r2SCAN+rVV10 gives MnP-type iron arsenide a magnetization M of 0.00 Bohr magnetons per atom. PET-OMat-S (machine-learned potential) gives PtNi3Al4 (P4/mmm) ((100) biaxial strain, ε = +1%) a strain energy per atom of 0.937 meV/atom and a mean in-plane stress σ_∥ (positive = tensile) of 1.168 GPa. GGA-PBE gives cobalt monosilicide (Fm-3m) a D(E) averaged from about 0.2 eV below to about 0.2 eV above E_F of 0.757 states/eV per atom, a mean Fermi speed of 4.268 10⁵ m/s and a total energy with respect to the P213 structure of 702.1 meV/atom. r2SCAN meta-GGA predicts that Au2CuInSn4 (P2/m) (+2.25% uniaxial strain along [100]) has a D(E) averaged from about 0.2 eV below to about 0.2 eV above E_F of 0.408 states/eV per atom, a strain energy per atom of 1.944 meV/atom and a uniaxial stress (+ tensile, − compressive) of 1.211 GPa. non-SCC DFTB (tight binding) gives low quartz (silica) ((11-20) biaxial strain, ε = +0.75%) a mean atomic volume of 12.5 Å^3/atom. In the lab, unstrained SiO2 (P3221) shows a volume of 12.55 Å³/atom (diffraction). GGA-PBE gives Ge7C (P3m1) (sheared by +3% between the [0001] and [1-100] axes) (remark: doubtful) a D(E) averaged from about 0.4 eV below to about 0.4 eV above E_F of 0.121 states/eV per atom. GGA-PBEsol gives hexagonal potassium antimonide a density of 2.368 g/cm3, an average nearest-neighbor distance of 3.510 Å, an a-axis lattice constant of 6.020 Å, a c-axis lattice parameter of 10.68 Å and an average first-shell bond length around the K site of 3.822 Å. In the lab, it shows a density of 2.36 g/cm³ (hexagonal, X-ray density) and a = 6.03, c = 10.69 Å (α). GGA-PBE predicts that ordered InSe0.125S0.125Te0.75 (Cmm2) (+1% uniaxial strain parallel to [001]) has a longest Te–X distance (X = first-shell neighbor) of 2.865 Å and an average transverse strain of -0.209 %. DFT-LDA gives CaSnO2 (P4mm) (remark: doubtful: it includes the strain energy of another functional's geometry) a formation energy from the elements of -2.23 eV atom⁻¹. r2SCAN meta-GGA gives Tl3GeF7 (P4/mbm) an a-axis lattice constant of 7.948 Å, a c-axis lattice parameter of 5.941 Å, a density of 7.245 g/cm3, an average nearest-neighbor distance of 2.178 Å, a shortest Ge nearest-neighbour distance of 1.808 Å and a longest Ge–X distance (X = first-shell neighbor) of 1.810 Å. r2SCAN meta-GGA gives Al3Cu2 (P-3m1) a D(E) averaged from about 0.2 eV below to about 0.2 eV above E_F of 0.216 states/eV per atom. PBE+D3(BJ) predicts that scandium(III) telluride (R-3m) has a density of 5.526 g/cm3, an average nearest-neighbor distance of 2.859 Å, an a-axis lattice constant of 4.060 Å, a c-axis lattice parameter of 29.85 Å and a mean Sc-site bond distance (CN = 6) of 2.914 Å. When Sc2Te3 (Sc2Te3 type, rhombohedral, R-3m) is measured, the density is 5.26 g/cm³ (298 K). GGA-PBE gives ordered In0.875Ga0.125P0.5As0.5 (Pmm2) a mean atomic volume of 27.3 Å^3/atom. WC gives KYTi2O6 (P4/mmm) (lattice parameters set to KYHf2O6 values) a hole effective mass (harmonic mean over directions) of 1.522 m₀. GGA-PBE predicts that Sr2MoCrO6 (P4/mmm) ((001) biaxial strain, ε = +2%) (remark: not the ground state) has a magnetization M of 0.23 Bohr magnetons per atom. PET-OMat-S (machine-learned potential) predicts that LuSc4N5 (I4/m) has a second-order elastic constant C44 of 154.1 GPa, a Poisson's ratio ν_H in the Hill approximation of 0.189, a speed of sound (longitudinal, polycrystalline) of 8.064 km/s, a transverse acoustic velocity v_T in polycrystalline form of 4.995 km/s and a Debye temperature (elastic) of 717.7 K.